Computed values

crystal, symmetry, lab value, method, result
La2ZnGa, P4/mmm, -, DFT-r2SCAN, electric field gradient V_zz at La -2.54 ×10²¹ V/m²; quadrupole asymmetry parameter for lanthanum 0.00; La quadrupolar coupling magnitude 12.6 MHz; maximum lanthanum nuclear quadrupole resonance (NQR) frequency 2.71 MHz; electric field gradient V_zz at Zn 1.18 ×10²¹ V/m²; quadrupole asymmetry parameter for zinc 0.00
scheelite-type SrMoO4, I41/a, "quadrupole coupling = 22.8 MHz (for Sr, for ⁸⁷Sr, by nuclear magnetic resonance, on a powder)", DFT-r2SCAN, electric field gradient V_zz at Sr -3.03 ×10²¹ V/m²; quadrupole asymmetry parameter for strontium 0.00; Sr quadrupolar coupling magnitude 22.4 MHz; maximum strontium nuclear quadrupole resonance (NQR) frequency 3.73 MHz; electric field gradient V_zz at Mo 5.08 ×10²¹ V/m²; quadrupole asymmetry parameter for molybdenum 0.00
Ba2EuB6O12, R-3, -, DFT-r2SCAN, electric field gradient V_zz at Ba 10.4 ×10²¹ V/m²; quadrupole asymmetry parameter for barium 0.00; Ba quadrupolar coupling magnitude 59.2 MHz; maximum barium nuclear quadrupole resonance (NQR) frequency 29.6 MHz; electric field gradient V_zz at Eu -17.8 ×10²¹ V/m²; quadrupole asymmetry parameter for europium 0.00
Ti2Ir3Ga2, R-3m, -, DFT-r2SCAN, electric field gradient V_zz at Ti 6.22 ×10²¹ V/m²; quadrupole asymmetry parameter for titanium 0.00; Ti quadrupolar coupling magnitude 37.1 MHz; maximum titanium nuclear quadrupole resonance (NQR) frequency 7.96 MHz; electric field gradient V_zz at Ga -7.06 ×10²¹ V/m²; quadrupole asymmetry parameter for gallium 0.00
LaRhCuGaSn, P4/nmm, -, DFT-r2SCAN, electric field gradient V_zz at Cu -1.17 ×10²¹ V/m²; quadrupole asymmetry parameter for copper 0.00; Cu quadrupolar coupling magnitude 6.24 MHz; maximum copper nuclear quadrupole resonance (NQR) frequency 3.12 MHz; electric field gradient V_zz at Ga 6.83 ×10²¹ V/m²; quadrupole asymmetry parameter for gallium 0.00
Rb2Ni3Te4, Fmmm, -, r2SCAN+rVV10, electric field gradient V_zz at Rb 3.17 ×10²¹ V/m²; quadrupole asymmetry parameter for rubidium 0.53; Rb quadrupolar coupling magnitude 10.2 MHz; maximum rubidium nuclear quadrupole resonance (NQR) frequency 5.35 MHz; electric field gradient V_zz at Te -3.83 ×10²¹ V/m²; quadrupole asymmetry parameter for tellurium 0.38
La3AgGeTe7, P63, -, r2SCAN+rVV10, electric field gradient V_zz at Ag 14.5 ×10²¹ V/m²; quadrupole asymmetry parameter for silver 0.00; electric field gradient V_zz at La -5.09 ×10²¹ V/m²; quadrupole asymmetry parameter for lanthanum 0.89; La quadrupolar coupling magnitude 25.3 MHz; maximum lanthanum nuclear quadrupole resonance (NQR) frequency 4.96 MHz
Ti4C2AsTe, P-6m2, -, DFT-r2SCAN, electric field gradient V_zz at C 0.22 ×10²¹ V/m²; quadrupole asymmetry parameter for carbon 0.00; electric field gradient V_zz at As -8.45 ×10²¹ V/m²; quadrupole asymmetry parameter for arsenic 0.00; As quadrupolar coupling magnitude 63.6 MHz; maximum arsenic nuclear quadrupole resonance (NQR) frequency 31.8 MHz
FeWO4Cl, P4/nmm, -, r2SCAN+U+rVV10, electric field gradient V_zz at Fe 7.30 ×10²¹ V/m²; quadrupole asymmetry parameter for iron 0.00; electric field gradient V_zz at W 2.03 ×10²¹ V/m²; quadrupole asymmetry parameter for tungsten 0.13; electric field gradient V_zz at O 4.22 ×10²¹ V/m²; quadrupole asymmetry parameter for oxygen 0.26
Cr2MoF8, C2/m, -, r2SCAN+U, electric field gradient V_zz at Cr -0.72 ×10²¹ V/m²; quadrupole asymmetry parameter for chromium 0.36; Cr quadrupolar coupling magnitude 2.60 MHz; maximum chromium nuclear quadrupole resonance (NQR) frequency 1.33 MHz; electric field gradient V_zz at Mo 3.22 ×10²¹ V/m²; quadrupole asymmetry parameter for molybdenum 0.66
YPdCuZn, R3m, -, DFT-r2SCAN, electric field gradient V_zz at Cu 5.70 ×10²¹ V/m²; quadrupole asymmetry parameter for copper 0.00; Cu quadrupolar coupling magnitude 30.3 MHz; maximum copper nuclear quadrupole resonance (NQR) frequency 15.2 MHz; electric field gradient V_zz at Zn 7.15 ×10²¹ V/m²; quadrupole asymmetry parameter for zinc 0.00
BaEuMgTe3, Cmcm, -, r2SCAN+rVV10, electric field gradient V_zz at Ba -4.64 ×10²¹ V/m²; quadrupole asymmetry parameter for barium 0.20; Ba quadrupolar coupling magnitude 26.5 MHz; maximum barium nuclear quadrupole resonance (NQR) frequency 13.3 MHz; electric field gradient V_zz at Eu 1.44 ×10²¹ V/m²; quadrupole asymmetry parameter for europium 0.33
Cu6WSiS8, P63mc, -, DFT-r2SCAN, electric field gradient V_zz at W 2.50 ×10²¹ V/m²; quadrupole asymmetry parameter for tungsten 0.00; electric field gradient V_zz at Si -0.133 ×10²¹ V/m²; quadrupole asymmetry parameter for silicon 0.00
Y2AlSe, Cmcm, -, DFT-r2SCAN, electric field gradient V_zz at Al -0.96 ×10²¹ V/m²; quadrupole asymmetry parameter for aluminum 0.63; Al quadrupolar coupling magnitude 3.40 MHz; maximum aluminum nuclear quadrupole resonance (NQR) frequency 0.956 MHz; electric field gradient V_zz at Se -5.50 ×10²¹ V/m²; quadrupole asymmetry parameter for selenium 0.30
Sr2RhIrGa4, Amm2, -, DFT-r2SCAN, electric field gradient V_zz at Rh 6.78 ×10²¹ V/m²; quadrupole asymmetry parameter for rhodium 0.03
LiAg3Mn2O6, C2/m, -, r2SCAN+U, electric field gradient V_zz at Li 0.01 ×10²¹ V/m²; quadrupole asymmetry parameter for lithium 0.05; Li quadrupolar coupling magnitude 0.0098 MHz; maximum lithium nuclear quadrupole resonance (NQR) frequency 0.0049 MHz; electric field gradient V_zz at Mn 1.91 ×10²¹ V/m²; quadrupole asymmetry parameter for manganese 0.06
KRh2Se4, P2/m, -, r2SCAN+rVV10, electric field gradient V_zz at K -1.91 ×10²¹ V/m²; quadrupole asymmetry parameter for potassium 0.53; K quadrupolar coupling magnitude 2.79 MHz; maximum potassium nuclear quadrupole resonance (NQR) frequency 1.46 MHz
ScHf4In, Cmmm, -, DFT-r2SCAN, electric field gradient V_zz at Sc -2.85 ×10²¹ V/m²; quadrupole asymmetry parameter for scandium 0.18; Sc quadrupolar coupling magnitude 15.2 MHz; maximum scandium nuclear quadrupole resonance (NQR) frequency 3.24 MHz; electric field gradient V_zz at In 3.36 ×10²¹ V/m²; quadrupole asymmetry parameter for indium 0.36
Mg4RhCu3, P4/mmm, -, DFT-r2SCAN, electric field gradient V_zz at Mg -0.54 ×10²¹ V/m²; quadrupole asymmetry parameter for magnesium 0.98; Mg quadrupolar coupling magnitude 2.59 MHz; maximum magnesium nuclear quadrupole resonance (NQR) frequency 0.687 MHz; electric field gradient V_zz at Rh -1.62 ×10²¹ V/m²; quadrupole asymmetry parameter for rhodium 0.00
ordered SnSe0.25S0.75, Pm, -, r2SCAN+rVV10, electric field gradient V_zz at Se -6.76 ×10²¹ V/m²; quadrupole asymmetry parameter for selenium 0.48
Sc2Fe3Ru, P63/mmc, -, DFT-r2SCAN, electric field gradient V_zz at Ru -5.83 ×10²¹ V/m²; quadrupole asymmetry parameter for ruthenium 0.00; Ru quadrupolar coupling magnitude 64.8 MHz; maximum ruthenium nuclear quadrupole resonance (NQR) frequency 19.4 MHz
BaCa4Pd, P21/m, -, DFT-r2SCAN, electric field gradient V_zz at Ba 2.43 ×10²¹ V/m²; quadrupole asymmetry parameter for barium 0.44; Ba quadrupolar coupling magnitude 13.9 MHz; maximum barium nuclear quadrupole resonance (NQR) frequency 7.16 MHz; electric field gradient V_zz at Pd 5.85 ×10²¹ V/m²; quadrupole asymmetry parameter for palladium 0.33
MgNb2Rh3, P4/mmm, -, DFT-r2SCAN, electric field gradient V_zz at Mg -0.04 ×10²¹ V/m²; electric field gradient V_zz at Nb 0.04 ×10²¹ V/m²
NaTlRuF6, P312, -, DFT-r2SCAN, electric field gradient V_zz at Na 0.63 ×10²¹ V/m²; quadrupole asymmetry parameter for sodium 0.07; Na quadrupolar coupling magnitude 1.59 MHz; maximum sodium nuclear quadrupole resonance (NQR) frequency 0.797 MHz; electric field gradient V_zz at Tl -5.18 ×10²¹ V/m²; quadrupole asymmetry parameter for thallium 0.00